Simulation summary

Measurements on MnSiN2 (Pna21) find a band gap of 3.5 eV (powder, diffuse reflectance). r²SCAN predicts that MnSiN2 in No. 33 (no spin) has a calculated E_gap of 0.00 eV.

GGA-PBEsol gives a sheet of Mo2SSe3 (-3% uniaxial strain along a shortest lattice vector) (remark: doubtful) an E_vac − E_CBM of 3.72 eV.

DFT-LDA gives HfSnS4 in No. 164 an atomic volume of 21.2 Å³/atom.

GGA-PBEsol predicts that SrRu2As2 in I4/mmm has a (ρλ)_c of 17.84 10⁻¹⁶ Ω m².